{"compound": "CaSO4", "space_group": "No. 88", "method": "PBE0", "calculated widest gap near the Fermi level [eV]": 8.959, "calculated gap between filled and empty levels [eV]": 8.959}
{"compound": "Pt4S3Se4Te", "space_group": "No. 8", "system": "neutral platinum antisite on the sulfur site (site 3 of 3), supercell of 24 atoms", "method": "SCAN0", "calculated widest gap near the Fermi level [eV]": 1.157, "calculated gap between filled and empty levels [eV]": 1.157}
{"compound": "HgPo", "space_group": "No. 152", "system": "cadmium on the mercury site, 16.7% Cd-doped", "method": "LDA (VWN)", "calculated widest gap near the Fermi level [eV]": 0.292, "calculated gap between filled and empty levels [eV]": 0.292}
{"compound": "ramsdellite TiO2", "space_group": "Pnma", "method": "HSE06", "calculated widest gap near the Fermi level [eV]": 4.137, "calculated gap between filled and empty levels [eV]": 4.137, "observed": "TiO2 (phase not stated): band gap 3.1 eV (approximate)"}
{"compound": "Zr3S2Se4", "space_group": "No. 156", "system": "nitrogen on the selenium site (site 4 of 4), 1 out of 16", "method": "HSE06+D3(BJ)", "calculated widest gap near the Fermi level [eV]": 0.854, "calculated gap between filled and empty levels [eV]": 0.000}
{"compound": "K8CaSe9", "space_group": "Cm", "system": "middle pair", "method": "r2SCAN", "calculated widest gap near the Fermi level [eV]": 0.542, "calculated gap between filled and empty levels [eV]": 0.542}
{"compound": "SrCu2GeSe4", "space_group": "No. 40", "system": "gallium on the germanium site, 1 out of 4", "method": "SG4", "calculated widest gap near the Fermi level [eV]": 0.831, "calculated gap between filled and empty levels [eV]": 0.000}
{"compound": "TiSi2-type RuAl2", "method": "HSE06", "calculated widest gap near the Fermi level [eV]": 0.608, "calculated gap between filled and empty levels [eV]": 0.608, "observed": "band gap 0.3 eV (polycrystal, 95% dense, Arrhenius fit of resistivity above 500 K)"}